Computed values

* K2YAuCl6 [Fm-3m, #225]: SevenNet-0 (machine-learned potential) V/N 30.9 A^3/atom
* Hg3S2Se [P3m1]: PW91 V/N 28.3 A^3/atom
* AuCu3-type ScIn3 [Pm-3m]: PET-OMat-S (machine-learned potential) V/N 23.5 A^3/atom; vs experiment: volume 22.18 Å³/atom (diffraction)
* SnTiO3 [Amm2, #38], at 5 GPa: DFT-PBEsol V/N 11.9 A^3/atom
* PbTiO2Te [I4mm, #107]: DFT-r2SCAN V/N 17.8 A^3/atom
* HfNbN2 [C2/m, #12]: DFT-PBEsol V/N 11.0 A^3/atom
* ordered TaVGe0.5Si3.5 [Imm2, #44]: DFT-r2SCAN V/N 13.9 A^3/atom
* BaS2 [Cmmm, #65]: SevenNet-l3i5+D3(BJ) (machine-learned potential) (remark: doubtful: it relaxed to a cell whose proportions differ from the given one's by over 8%) V/N 26.6 A^3/atom; vs experiment: BaS2 (C2/c): volume 29.04 Å³/atom (diffraction)
* PdNiAg2 [Pmmm, #47], +1.6% biaxial strain in the (010) plane: DFT-PBE V/N 15.5 A^3/atom
* B2 ScRu [Pm-3m, #221], +0.75% biaxial strain in the (001) plane: CHGNet 0.3.0 (machine-learned potential) V/N 16.6 A^3/atom; vs experiment: unstrained ScRu (Pm-3m): volume 16.43 Å³/atom (diffraction)
* In2GaPAs2 [Imm2], +1.5% biaxial strain in the (100) plane: DFT-r2SCAN V/N 26.1 A^3/atom
* ordered SrHf0.5Ti0.5O3 [C2/m, #12]: DFT (LDA) V/N 12.3 A^3/atom
* SnGe2C3 [Imm2, #44]: DFT-PBEsol V/N 13.1 A^3/atom
* TiSnSe4 [P3m1, #156], +2.25% uniaxial strain along [0001]: DFT (LDA) V/N 23.0 A^3/atom
* ordered InSe0.5S0.5 [P-6m2, #187]: PET-OMAD-S+D3(BJ) (machine-learned potential) V/N 26.1 A^3/atom
* PbGe3Te4 [Cm]: PET-OMat-S (machine-learned potential) V/N 30.4 A^3/atom